Computed values

Compound & Symmetry & Case & Theory & Remark & Highest zone-center phonon [cm-1] & observed \\
\hline
ordered Ga$_{0.8}$Al$_{0.2}$ & #12 & - & PBEsol & without LO-TO splitting & 210 & - \\
Zn$_{4}$Ag$_{2}$Au$_{4}$SrBa & #12 & at 6 gigapascals & r²SCAN & without LO-TO splitting & 198 & - \\
Cu$_{2}$Ir & #12 & - & PET-OMat-S (machine-learned potential) & without LO-TO splitting & 244 & - \\
Zn$_{2}$Zr$_{6}$P & #189 & - & PET-MAD-S 1.6 (machine-learned potential) & without LO-TO splitting & 371 & - \\
Ga$_{6}$InP$_{7}$ & #160 & at 6 gigapascals & r²SCAN & without LO-TO splitting & 422 & - \\
MnRe3Ga4Si4 & I4mm & -1.5% uniaxial strain along [110] & PBEsol & without LO-TO splitting & 446 & - \\
Pd$_{8}$CuCo & #65 & - & r²SCAN & without LO-TO splitting & 236 & - \\
ordered GaP$_{0.2}$As$_{0.8}$ & #82 & - & MACE-MPA-0 (machine-learned potential) & without LO-TO splitting & 335 & - \\
Ni2P & I4/mcm & at 8 GPa & PBEsol & without LO-TO splitting & 451 & - \\
ordered SnSe$_{0.75}$Te$_{0.25}$ & #166 & (0001) biaxial strain, ε = -0.75% & PBEsol & without LO-TO splitting & 158 & - \\
ordered Sn$_{0.4}$Si$_{0.6}$ & #166 & - & PBEsol & without LO-TO splitting & 467 & - \\
GaIn$_{3}$ScN$_{5}$ & #160 & (0001) biaxial strain, ε = -1.5% & PBEsol & without LO-TO splitting & 684 & - \\
Sn$_{3}$HfS$_{6}$Te$_{2}$ & #156 & - & rVV10 & without LO-TO splitting & 313 & - \\
GaAlZn$_{2}$Ag$_{2}$Te$_{6}$ & #1 & at 1.5 gigapascals & PET-MAD-S 1.6 (machine-learned potential) & without LO-TO splitting & 325 & - \\
Ti$_{2}$Lu$_{2}$O$_{7}$ & #12 & -1.5% axial strain in the [001] direction & PET-OMat-S (machine-learned potential) & without LO-TO splitting & 841 & - \\
Ti$_{3}$S$_{3}$Se$_{2}$Te & #146 & at 1 gigapascals & rVV10 & without LO-TO splitting & 343 & - \\
NbYO$_{4}$ & #12 & - & PBEsol & without LO-TO splitting & 836 & NbYO4 (M fergusonite (monoclinic), C2/c): highest zone-centre phonon 832 cm⁻¹ (Raman-active modes only, Raman spectroscopy) \\
Ti2CuGe & P4/mmm & +0.5% biaxial strain in the (001) plane & optB88-vdW & without LO-TO splitting & 298 & - \\
LaSrNS & #160 & - & PET-MAD-S 1.6 (machine-learned potential) & without LO-TO splitting & 376 & - \\
RbCsHOF & #8 & - & PBEsol & without LO-TO splitting & 3714 & - \\
K2Cd2F4BrCl & I4mm & - & PBEsol & without LO-TO splitting & 424 & - \\
AlSb & #136 & - & PBEsol & without LO-TO splitting & 327 & AlSb (F-43m): highest zone-centre phonon 319 cm⁻¹ (infrared reststrahlen reflectivity) \\
rhombohedral TiBaO$_{3}$ & #160 & -2.4% axial strain in the [1$\bar{1}$00] direction & r²SCAN & without LO-TO splitting & 533 & unstrained TiBaO3 (R3m): highest zone-centre phonon 522 cm⁻¹ (single crystal, Raman scattering) \\
kesterite Cu2ZnSnSe4 & I-4 & +3% shear strain between [110] and [001] & PBEsol & without LO-TO splitting & 223 & unstrained Cu2ZnSnSe4 (I-4): highest zone-centre phonon 236 cm⁻¹ (powder, Raman) \\